First-principles data

SevenNet-l3i5 (machine-learned potential) gives ZnPb₂Se₃ (space group P3̄m1) a volume of 26 Å³ per atom.

LDA gives Cd2Hg2ZnSe5 (space group Cm) a volume of 27 Å³ per atom.

r2SCAN+rVV10 predicts that Ti₂PdNiZn₂In₂ (space group P4̄m2) has a volume of 16 Å³ per atom.

PBEsol predicts that Ge₅S₂SeTe₂ (space group C2/m) has a volume of 22 Å³ per atom.

LAK gives ZrRuIrSi₂ (space group I4̄m2) a volume of 16 Å³ per atom.

r2SCAN predicts that SrRuTeO6 (space group P312) (at 5 GPa) has a volume of 13 Å³ per atom.

HSE06 predicts that cubic antiperovskite Ca₃GeO (at p = 4 GPa) has a volume of 20 Å³ per atom. Measurements on Ca3GeO (Pm-3m) at ambient pressure find a volume of 21.14 Å³/atom (diffraction).

MACE-MPA-0 (machine-learned potential) gives BaInAlTe4 (space group P4/nbm) a volume of 39 Å³ per atom.

SevenNet-l3i5 (machine-learned potential) gives La6Zn4AlGa (space group I4/mmm) a volume of 27 Å³ per atom.

r2SCAN gives TiRh₅ (space group Cmmm) (at p = 15 GPa) a volume of 13 Å³ per atom.

PET-OMat-S (machine-learned potential) gives Rb2PdSe2 (space group Immm) a volume of 31 Å³ per atom.

PBEsol gives InAl₃P₄ (space group Amm2) (at p = 3 GPa) a volume of 21 Å³ per atom.